Computed values

Within PET-OMat-S (machine-learned potential), orthorhombic lutetium nickelate is found to have a volume of 10.5 Å³/atom. When LuNiO3 (P21/c) is measured, the volume is 10.31 Å³/atom (diffraction). Within HSE06, orthorhombic caesium lead bromide (uniaxial [001] strain of -2%) is found to have a computed smallest direct gap of 3.843 eV. Within PET-OMat-S (machine-learned potential), Mo₃P₂ [P4/mbm, tetragonal] (remark: doubtful: the cell is unstable against strain in DFT) is found to have an elastic constant C11 of 178.3 GPa, an elastic constant C12 of 284.5 GPa, an elastic constant C13 of 186.0 GPa, an elastic constant C33 of 279.4 GPa and an elastic constant C44 of 91.31 GPa. Within rVV10, C₅H₅ClIN [P2₁/m, monoclinic] (uniaxial [001] strain of -1.5%) is found to have a computed smallest direct gap of 2.022 eV. Within r2SCAN, Co₂NiTi₃ [C2/c, monoclinic] ([001] axis strained by -2.25%, remaining dimensions unchanged) is found to have a mean distance to the nearest neighbour of 2.426 Å, a shortest distance from Ni to its first shell of neighbours of 2.407 Å and a longest distance from Ni to its first shell of neighbours of 2.929 Å. Within HSE06, Rb₂Sb₂Si [Ibam, orthorhombic] (+0.5% isotropic strain within the (010) plane) is found to have a volume of 39.9 Å³/atom. Co2Ag3Al3 [P4/mmm] was studied in vdW-DF-cx, where its density of states within about 0.2 eV of the Fermi level equals 0.505 states/eV per atom, its spin polarisation near the Fermi level equals 5.24 % and its largest spin moment on one atom equals 0.395 μB. NbS₂Se₂Ta [C2/m, monoclinic] was studied in r2SCAN+D3(BJ), where its mean distance from the Nb site to its 6 nearest neighbours equals 2.557 Å. CoMnNi₈Pd₂ [I4mm, tetragonal] was studied in HSE06 (remark: doubtful: it includes the strain energy of another functional's geometry), where its formation energy equals -0.14 eV/atom. Within PET-OMAD-S (machine-learned potential), Al₄In₂N₅Sb [P3m1, trigonal] is found to have a formation energy of -0.63 eV/atom. Within r2SCAN, NpI₃ (neptunium(III) iodide) [P6₃/m, hexagonal] is found to have a formation energy of -1.57 eV/atom. Experimentally, NpI3 (Cmcm) has a formation enthalpy of -120 kcal/mol (298 K). Within HISS, IrNi₂PtSc₂ [C2/c, monoclinic] (under +1.12% shear between [001] and [010]) is found to have a density of states within about 0.4 eV of the Fermi level of 0.547 states/eV per atom, an energy relative to the unstrained cell of 0.450 meV/atom and a shear stress of 0.849 GPa. Within GAM, PSiTa [P4/nmm, tetragonal] is found to have a computed band gap of 0.00 eV. Within HSE06, As₄Fe₂MoV [Pm, monoclinic] is found to have a computed band gap of 0.00 eV. Within HSE06, CaCo₂SiY [Imm2, orthorhombic] is found to have a lowest optical phonon at the zone centre (negative if imaginary) of 127.5 cm⁻¹. CuO₈S₂Zn [C2/m, monoclinic] was studied in PBEsol, where its density of states within about 0.4 eV of the Fermi level equals 0.189 states/eV per atom, its spin polarisation near the Fermi level equals -71.08 % and its largest spin moment on one atom equals 0.643 μB. Within MVS, Au₂Sc₃Si₄ [C2/m, monoclinic] is found to have a computed band gap of 0.00 eV. C₂F₆Hg₂O₆Se₂ [P-1, triclinic] (1.5 GPa) was studied in HSE06+D3 (remark: doubtful), where its mean electron effective mass equals 1.13 m_e. As₃Mg₂P [Cmc2₁, orthorhombic] was studied in PBEsol (remark: doubtful), where its static dielectric constant equals 15.2. CSi4 [I41/amd] was studied in PBEsol, where its volume equals 15.6 Å³/atom. Within PBEsol, NbO₄Sr₂ [I4/mmm, tetragonal] is found to have a volume of 14.3 Å³/atom. Within PBEsol, CSiTiV [P-3m1, trigonal] is found to have a density of states within about 0.2 eV of the Fermi level of 0.421 states/eV per atom, a shear modulus (Hill average) of 137.0 GPa, a Young's modulus (Hill average) of 333.8 GPa, an elastic constant C11 of 338.3 GPa, an elastic constant C12 of 96.76 GPa and an elastic constant C13 of 138.1 GPa. Within WC, BPt₆Ti₂ [Fm-3m, cubic] is found to have a density of states within about 0.2 eV of the Fermi level of 1.458 states/eV per atom, a spin polarisation near the Fermi level of 43.07 % and a largest spin moment on one atom of 0.644 μB. Within MACE-MPA-0 (machine-learned potential), CoNi4Ag3 [P4mm] (+3% biaxial strain in the (100) plane) is found to have an energy relative to the unstrained cell of 10.28 meV/atom and a mean in-plane stress, positive in tension of 3.688 GPa. Within PBEsol, AsSTa [P4/nmm, tetragonal] is found to have a computed band gap of 0.00 eV. Br₆SbSnTl [P312, trigonal] (with the lattice vectors of TlGeSbBr₆) was studied in HSE06, where its mean distance to the nearest neighbour equals 2.870 Å and its mean distance from the Sn site to its 6 nearest neighbours equals 2.958 Å. C₂₈H₂₆N₄S₄ [P-1, triclinic] (3 GPa) was studied in r2SCAN+D3(BJ), where its lowest optical phonon at the zone centre (negative if imaginary) equals 47.18 cm⁻¹. B₂Ce₂NiRh₅ [I4/mmm, tetragonal] was studied in r2SCAN, where its net magnetic moment equals 0.09 μB/atom. Ge₃Hg₄Si [Pmm2, orthorhombic] was studied in r2SCAN, where its volume equals 27.1 Å³/atom. Co₂FeGa₂HfIr₂ [P-4m2, tetragonal] was studied in HISS, where its computed band gap equals 0.00 eV. Within LDA, rock-salt NaCl [Fm-3m] (+0.75% biaxial strain in the (110) plane) is found to have a volume of 20.9 Å³/atom. When unstrained NaCl (Fm-3m) is measured, the volume is 22.43 Å³/atom (diffraction). Al₄AsSb₃ [Fmm2, orthorhombic] was studied in HSE06, where its lattice constant a equals 8.551 Å, its lattice constant b equals 8.552 Å, its lattice constant c equals 12.07 Å, its density equals 4.123 g/cm³ and its mean distance to the nearest neighbour equals 2.555 Å.